Calculated properties

At the GLLB-SC level, HfZrTi2O8 (space group I-4) shows a calculated Eg of 5.5 eV.
At the PBEsol level, Zn2SeS (space group P3m1) (+2% uniaxial strain along [11-20]) shows a frequency of the lowest Γ-point optical mode (negative values denote imaginary frequencies) of 44.57 cm-1, a one-third of the trace of the high-frequency dielectric tensor of 6.647 and an orientationally averaged refractive index in the long-wavelength limit of 2.578.
At the PET-MAD-S 1.6 (machine-learned potential) level, α-Ta2C (space group P-3m1) (-1% biaxial strain in the (0001) plane) (remark: without LO-TO splitting) shows an ω_max(Γ) of 614 cm-1.
At the PBEsol level, Cu4InGa3O8 (space group P-3m1) (shear strain of +2.25% between the [11-20] and [0001] directions) shows a total energy per atom referenced to zero strain of 0.513 meV per atom and a shearing stress (τ) of 0.602 GPa.
At the WC level, rhombohedral barium metatitanate (space group R3m) (remark: doubtful) shows a direction-averaged hole mass mh (harmonic mean) of 1.185 m_0.
According to PET-OMat-S (machine-learned potential), TiIn (space group P4/mmm) (remark: without LO-TO splitting) has an ω_max(Γ) of 228 cm-1.
According to PBE, cubic perovskite barium zirconium oxide (biaxially strained by +1.5% in the (001) plane) has a volume of 16 Å³ per atom. In experiments on unstrained BaZrO3 (Pm-3m), the volume is 14.73 Å³/atom (diffraction).
According to PBE, AlInN2 (space group P4/nmm) has a formation enthalpy of -0.2 eV atom⁻¹.
At the PBE level, La2NiSiO6 (space group P4/mmm) (remark: not the ground state) shows a magnetic moment of 0.1 Bohr magnetons per atom.
According to PBEsol, Mg2CdZnO4 (space group P4/mmm) has a formation enthalpy of -1.9 eV atom⁻¹.
At the SevenNet-l3i5+D3(BJ) (machine-learned potential) level, Sn2Ge5Si (space group Ama2) shows a total-energy difference E − E(ordered I-4) of 9.156 meV per atom.
At the PBE level, SnSi3 (space group R3m) shows a frequency of the lowest Γ-point optical mode (negative values denote imaginary frequencies) of 76.72 cm-1.